DFT results

Within DFT-PBEsol, ideal beta-cristobalite GeO2 (space group Fd-3m) (+2% biaxial strain in the (110) plane, other dimensions held) is found to have a mean in-plane stress (negative in compression) of 4.921 GPa. scandium sesquiselenide (space group No. 166) was studied in vdW-DF-C09, where its electron effective mass equals 0.57 mₑ. MoAs2 (space group I4/mmm) was studied in DFT (LDA), where its formation energy equals -0.04 eV atom⁻¹. Within DFT-HSE06, a freestanding sheet of chromium(III) oxide chloride is found to have an IP of 7.57 eV. GeBiSbS4 (space group No. 119) was studied in DFT-PBEsol, where its formation energy equals -0.22 eV atom⁻¹. fcc elemental antimony was studied in DFT-PBEsol, where its density of states within about 0.2 eV of the Fermi energy equals 0.691 states/eV per atom and its mean carrier speed at the Fermi energy equals 14.07 10⁵ m/s. RuNi3Si4 (space group Pm) was studied in DFT-PBEsol, where its cell volume per atom equals 12.2 A^3/atom. Within BLYP+D3(BJ), α-anhydrous magnesium chloride (at 1 GPa) is found to have a cell volume per atom of 21.0 A^3/atom. Experimentally, MgCl2 (R-3m) at ambient pressure has a volume of 21.88 Å³/atom (diffraction). Within DFT (LDA), the Pd-Pb compound PdPb2 (space group No. 140) (+4.5% biaxial strain in the (001) plane) is found to have a calculated VBM–CBM gap of 0.00 eV. In experiments on unstrained PdPb2 (I4/mcm), the band gap is 0 eV (a metal, no gap). Within DFT-PBEsol, the Hf-Zr-Al-Sn compound Hf3Zr3AlSn (space group No. 148) is found to have a density of states within about 0.4 eV of the Fermi energy of 1.129 states/eV per atom. Within DFT-PBEsol, hexagonal diamond Si (space group P63/mmc) (remark: without LO-TO splitting) is found to have a maximum zone-center phonon frequency (no LO-TO splitting) of 512 cm-1. Experimentally, it has a highest zone-centre phonon of 516 cm⁻¹ (4-layer polytype, powder, Raman at room temperature). Within DFT-r2SCAN, lithium scandium oxide (space group No. 141) is found to have a calculated minimum direct energy gap of 4.552 eV. Within PET-OMat-S (machine-learned potential), the Ag-In-Sn compound Ag6InSn (space group No. 123) (+3% biaxial strain in the (001) plane) is found to have a cell volume per atom of 19.3 A^3/atom. FeCoB2 (space group I-4m2) was studied in WC, where its density of states within about 0.2 eV of the Fermi energy equals 0.533 states/eV per atom, its spin polarization near EF equals -46.32 % and its maximum spin magnetic moment on a single atom equals 1.598 Bohr magnetons. zinc telluride (space group No. 216) was studied in PBE+D3(BJ), where its direction-averaged hole mass mh (harmonic mean) equals 0.185 mₑ. As measured, it has a hole mass of 0.6 m_e (zincblende). Ti3Co3GeSi2 (space group P-6) (-1.2% uniaxial strain along [1-100]) was studied in DFT-PBEsol, where its density of states within about 0.2 eV of the Fermi energy equals 0.711 states/eV per atom.